Computed values

With DFT-LDA, we obtain for AlSb [F-43m, cubic] a computed direct band gap of 1.600 eV. Experiment gives it a smallest direct gap of 2.3 eV. Calculations on Mn5Si3-type Ti<sub>5</sub>Si<sub>3</sub> with DFT (PBEsol) yield an average DOS within approximately ±0.4 eV of the Fermi level of 0.698 states/eV per atom. With DFT (r2SCAN), we obtain for a free-standing 2D crystal of Cd<sub>2</sub>FeO<sub>6</sub> an average DOS within approximately ±0.2 eV of the Fermi level of 0.404 states/eV per atom and a max. atomic spin moment m<sub>s</sub> of 2.816 μB. Calculations on Al<sub>3</sub>Ge<sub>2</sub> [P4/mbm, tetragonal] with DFT (r2SCAN) yield a formation energy per atom of 0.27 eV atom⁻¹. Calculations on 3C-SiC [F-43m, cubic] (-1.5% [001] uniaxial strain) with SCAN yield a wavenumber of the lowest-lying optical phonon at the Brillouin zone centre (negative if imaginary) of 791.4 1/cm. With DFT (PBEsol), we obtain for ScYN2 [P4/mmm] a wavenumber of the lowest-lying optical phonon at the Brillouin zone centre (negative if imaginary) of -147.9 1/cm. With hybrid DFT (HSE06), we obtain for NaLi<sub>2</sub>Bi<sub>3</sub>S<sub>6</sub> [C2/m, monoclinic] ((010) biaxial strain, ε = +1.5%) a computed energy gap of 2.11 eV. With DFT (PBEsol), we obtain for NaSi<sub>2</sub>N<sub>3</sub> [Cmc2<sub>1</sub>, orthorhombic] (-1.6% [010] uniaxial strain) (remark: without LO-TO splitting) a highest phonon wavenumber at q = 0 (without LO–TO splitting) of 1100 1/cm. With PBE+D3(BJ), we obtain for bismoclite (BiOCl) (uniaxial strain ∥ [001]: +2%, transverse dimensions constant) an elastic strain energy of 0.753 meV atom⁻¹ and a uniaxial stress (tension positive) of 0.855 GPa. With DFT (PBEsol), we obtain for GeSi<sub>5</sub>N<sub>8</sub> [Pm, monoclinic] ((010) in-plane biaxial strain of +2.4%, no out-of-plane cell relaxation) an electron effective mass m* of 0.44 m_0. Calculations on Cs<sub>2</sub>BrI [P4/mmm, tetragonal] with DFT (PBE) yield an electron effective mass m* of 0.31 m_0. Calculations on a free-standing 2D crystal of GaSe (+1.5% in-plane uniaxial strain perpendicular to the shortest lattice vector) with MACE-MPA-0 (machine-learned potential) (remark: without LO-TO splitting) yield a highest phonon wavenumber at q = 0 (without LO–TO splitting) of 279 1/cm. Calculations on β-SnSe ((010) biaxial strain, ε = +2%) with DFT-LDA yield a wavenumber of the lowest-lying optical phonon at the Brillouin zone centre (negative if imaginary) of -52.00 1/cm. Calculations on TaNb<sub>3</sub>Co<sub>8</sub> [R3m, rhombohedral] with DFT (PBEsol) yield an average DOS within approximately ±0.4 eV of the Fermi level of 1.550 states/eV per atom, an electron spin polarization in an energy window around E<sub>F</sub> of -6.01 % and a max. atomic spin moment m<sub>s</sub> of 0.252 μB. With PET-OMat-S (machine-learned potential), we obtain for ThRh2 [P63/mmc] (at 1.5 GPa) (remark: without LO-TO splitting) a highest phonon wavenumber at q = 0 (without LO–TO splitting) of 148 1/cm. With MACE-MPA-0 (machine-learned potential), we obtain for TiO<sub>2</sub> [P4<sub>2</sub>/nmc, tetragonal] an average volume per atom of 10.5 Å^3/atom. Experiment gives TiO2 (P42/mnm) a volume of 10.41 Å³/atom (diffraction). Calculations on K<sub>2</sub>TaNbO<sub>6</sub> [Fm-3m, cubic] with DFT-LDA yield a computed energy gap of 1.76 eV. When KTa0.5Nb0.5O3 (alloy) is measured, the band gap is 3.6 eV. Calculations on Ge<sub>9</sub>Si [I-4m2, tetragonal] ((001) biaxial strain, ε = -1.2%) with hybrid DFT (HSE06) (remark: doubtful: the k-mesh, or the interpolation on it, may be too coarse) yield a computed direct band gap of 1.126 eV. Calculations on L12 Ni<sub>3</sub>Fe with SCAN yield an average volume per atom of 10.7 Å^3/atom. In the lab, it shows a volume of 11.14 Å³/atom (diffraction). Calculations on CsLi2CuS2 [P-6m2] with DFT (PBE) yield an average DOS within approximately ±0.2 eV of the Fermi level of 0.179 states/eV per atom. With rSCAN, we obtain for CdCuO<sub>2</sub> [P3m1, trigonal] (+2.4% [0001] uniaxial strain) an average DOS within approximately ±0.2 eV of the Fermi level of 0.443 states/eV per atom, an electron spin polarization in an energy window around E<sub>F</sub> of -79.06 % and a max. atomic spin moment m<sub>s</sub> of 0.624 μB. Calculations on Al<sub>4</sub>PAsSb<sub>2</sub> [R3m, rhombohedral] with DFT (PBE) yield an average volume per atom of 26.1 Å^3/atom. With DFT (PBE), we obtain for Na<sub>2</sub>MnZnSb<sub>2</sub> [P-4m2, tetragonal] a reciprocal of the direction-averaged inverse hole effective mass of 0.212 m_0 and a max. atomic spin moment m<sub>s</sub> of 3.802 μB. With PW91, we obtain for HfTiGe2 [Pmma] an average DOS within approximately ±0.2 eV of the Fermi level of 0.488 states/eV per atom. With DFT (PBE), we obtain for Hf<sub>3</sub>ZrN<sub>2</sub> [Amm2, orthorhombic] an average DOS within approximately ±0.2 eV of the Fermi level of 0.430 states/eV per atom. Calculations on ZnAl<sub>2</sub> [I4/mcm, tetragonal] with PET-OMAD-S (machine-learned potential) yield an average volume per atom of 16.1 Å^3/atom. Calculations on a free-standing 2D crystal of Bi<sub>3</sub>InSeSTe<sub>4</sub> with PBE0@PBE yield a computed energy gap of 1.82 eV. With revPBE, we obtain for Sr<sub>2</sub>HfLaO<sub>6</sub> [Fm-3m, cubic] an average DOS within approximately ±0.2 eV of the Fermi level of 0.734 states/eV per atom. With GFN1-xTB (tight binding), we obtain for GaAl<sub>5</sub>As<sub>6</sub> [Pm, monoclinic] an average volume per atom of 22.1 Å^3/atom. With RPBE, we obtain for TiCo<sub>6</sub>Ge<sub>3</sub>Si<sub>3</sub> [P3m1, trigonal] a total magnetic moment per atom of 0.04 μ_B/atom. Calculations on rock-salt ScSe [Fm-3m] with DFT (PBE) (remark: without LO-TO splitting) yield a highest phonon wavenumber at q = 0 (without LO–TO splitting) of 228 1/cm. With DFT (PBEsol), we obtain for Zr3Mo2N5 [R-3m] (at 6 GPa) an a of 3.147 angstrom, a unit cell dimension c of 37.63 angstrom, a density ρ of 8.266 g cm⁻³, a nearest-neighbor distance averaged over all atoms of 2.198 angstrom, a shortest Mo–X distance (X in the first shell) of 2.177 angstrom and a distance from Mo to its farthest first-shell neighbor of 2.180 angstrom.